Calculated properties

According to HSE06, orthorhombic cadmium diphosphide (CdP2) (Pna2_1, #33) (+1.2% biaxial strain in the (001) plane) has a computed smallest direct gap of 2.457 eV, an E_strain of 2.204 meV per atom and a mean in-plane stress σ_∥ (positive = tensile) of 1.244 GPa. Experiment gives unstrained CdP2 (P43212) a band gap of 2.02 eV (single crystal, 293 K). According to PBEsol+D3(BJ), orthorhombic GaAl3As3Bi (Pmm2, #25) has a computed smallest direct gap of 0.377 eV. According to HSE06, trigonal silicon(IV) sulfide (SiS2) (P3_221, #154) (at 1.5 GPa) has a computed smallest direct gap of 3.599 eV. According to GW (G0W0@HSE06), tetragonal Cu2ScAlSe4 (I-42m, #121) has a computed smallest direct gap of 2.549 eV. At the HSE06 level, zinc-blende cadmium(II) sulfide (F-43m, #216) (+1% uniaxial strain along [110]) shows a computed smallest direct gap of 1.865 eV. In experiments on unstrained CdS (sphalerite, F-43m), the band gap is 2.4 eV. At the HSE06 level, K2YO6I (Fm-3m) shows a computed smallest direct gap of 4.047 eV. According to HSE06, CsInBr3 (Imm2) (-4.5% biaxial strain in the (001) plane) has a computed smallest direct gap of 3.563 eV. According to vdW-DF-C09, monoclinic silver metaborate (AgBO2) (C2/m, #12) has a computed smallest direct gap of 1.836 eV. At the r2SCAN+D3(BJ) level, gamma-indium(II) selenide shows a computed smallest direct gap of 0.819 eV. In the lab, it shows a smallest direct gap of 1.35 eV (rhombohedral). According to HSE06, rhombohedral caesium hexachloroniobate(V) (CsNbCl6) (R-3, #148) (at 8 GPa) has a computed smallest direct gap of 3.333 eV. At the M06-SX level, rhombohedral Mg5ZnO6 (R32, #155) (+0.5% biaxial strain in the (0001) plane) shows a computed smallest direct gap of 4.770 eV. At the GAM level, rhombohedral Ba3Bi4O9 (R32, #155) shows a computed smallest direct gap of 2.119 eV. According to HSE12, monoclinic CdBr3 (C2, #5) has a computed smallest direct gap of 4.053 eV. At the HSE06 level, tetragonal Ba5Bi2OSe (P4/mmm, #123) shows a computed smallest direct gap of 1.030 eV. According to r²SCAN, monoclinic SnTaNbO6 (Cm, #8) has a computed smallest direct gap of 2.852 eV. According to HLE17, rhombohedral In5Al3Sb8 (R3m, #160) (remark: doubtful: the gap is so narrow that the bands may be crossed or inverted) has a computed smallest direct gap of 0.095 eV. At the DSH level, monoclinic barium indium oxide (Ba2In2O5) (P2_1/c, #14) shows a computed smallest direct gap of 5.369 eV. In experiments on Ba2In2O5 (Ima2), the optical gap is 2.94 eV (at an unstated temperature, by diffuse reflectance spectroscopy, on a polycrystal). At the HSE06 level, InTaO4 (Cmmm) (+1.5% shear strain between [010] and [100]) shows a computed smallest direct gap of 4.148 eV. According to HLE17, Al2PSb (Pmc21) has a computed smallest direct gap of 1.574 eV. According to HSE06, tetragonal Ga2AlBSb4 (P-42m, #111) has a computed smallest direct gap of 0.851 eV. At the r²SCAN level, rhombohedral CdZn2In2O6 (R3m, #160) shows a computed smallest direct gap of 0.875 eV. At the LDA level, orthorhombic KTlSeS (Ima2, #46) (+1.5% uniaxial strain along [010]) shows a computed smallest direct gap of 1.151 eV. According to r²SCAN, hexagonal KIF2 (P6_3/mmc, #194) has a computed smallest direct gap of 2.134 eV. At the HISS+SOC level, monoclinic Ge5SSeTe3 (Cm, #8) (-1% biaxial strain in the (001) plane) shows a computed smallest direct gap of 1.224 eV, an E_strain of 0.904 meV per atom and a mean in-plane stress σ_∥ (positive = tensile) of -0.546 GPa.